Calculated properties

hexagonal Li₂MnV₃O₈ (space group No. 186) (+1.5% [11̄00]/[0001] shear strain) was studied in DFT (PBE), where its max. atomic spin moment ms equals 3.626 μB, its ΔE vs. the undeformed cell equals 0.155 meV/atom and its shearing stress (τ) equals 0.248 GPa.
Within r2SCAN meta-GGA, α-CoSO₄ (+2.4% biaxial strain parallel to (100)) is found to have a max. atomic spin moment ms of 2.737 μB, a ΔE vs. the undeformed cell of 3.776 meV/atom and a mean biaxial stress (tension positive) of 2.707 GPa. As measured, unstrained CoSO4 (CrVO4 type, Cmcm) has an ordered moment of 3.3 μB (for Co).
tetragonal Sr₂RuSnO₆ (space group No. 87) (uniaxially strained by +1% along [001]) was studied in r2SCAN meta-GGA, where its max. atomic spin moment ms equals 1.156 μB.
Within r2SCAN meta-GGA, tetragonal LiSbCrO₄ (space group No. 95) is found to have a max. atomic spin moment ms of 3.660 μB.
AgMnCu2F7 (space group C2/m) was studied in PBE+U, where its max. atomic spin moment ms equals 4.430 μB.
Within RPBE, monoclinic CuCrO₂ (space group No. 12) is found to have a max. atomic spin moment ms of 2.698 μB. Experimentally, CuCrO2 (R-3m) has an ordered moment of 2.8 μB (for Cr, give or take 0.2, the largest moment of an elliptical helix, at 5 K, by neutron diffraction, on a single crystal).
Zn2Cr2Ta2O9 (space group C2) was studied in PBE+U, where its max. atomic spin moment ms equals 3.730 μB.
Within r2SCAN meta-GGA, Co4TiGeO8 (space group Cm) is found to have a max. atomic spin moment ms of 2.670 μB.
monoclinic CaCo₂Ge₂O₈ (space group No. 9) was studied in PBE+U, where its max. atomic spin moment ms equals 3.040 μB.
weberite-type Na₂MgFeF₇ was studied in r2SCAN meta-GGA, where its max. atomic spin moment ms equals 4.300 μB.
trigonal NiAs₂O₆ (space group No. 162) was studied in WC, where its max. atomic spin moment ms equals 1.614 μB. As measured, it has an ordered moment of 2.11 μB (for Ni).
Within DFT-LDA, VSnS4 (space group P3m1) (-2.25% biaxial strain in the (0001) plane, other dimensions held) is found to have a max. atomic spin moment ms of 1.216 μB.